ZnBr3 [C2] by DD-PBE0 => theoretical Eg 4.47 eV
ordered WS1.5Te0.5 [P3m1], +2% axial strain in the [11-20] direction by HSE06+D3(BJ) => theoretical Eg 0.66 eV
SrLaIr4Ge4 [Cmmm] by r²SCAN+SOC => theoretical Eg 0.00 eV
HgZn2SeTe2 [P3m1] by DFT-HSE06 => theoretical Eg 0.49 eV
Ga3AlN4 [I-42m], +1.2% biaxial strain in the (001) plane by DFT-r2SCAN => theoretical Eg 2.67 eV [experiment: Ga3AlN4 (alloy, P63mc): band gap = 3.95 eV (film, 106 nm, 300 K, spectroscopic ellipsometry)]
eta-AuSn4 [Ccce], +3% uniaxial strain along [100], other dimensions held by MVS => theoretical Eg 0.00 eV
CoPt3Al4 [R3] by DFT-HSE06 => theoretical Eg 0.00 eV
Hf3ZrIr4As4 [P-43m] by DFT-r2SCAN (remark: doubtful: the gap is so narrow that the bands may be crossed or inverted) => theoretical Eg 0.03 eV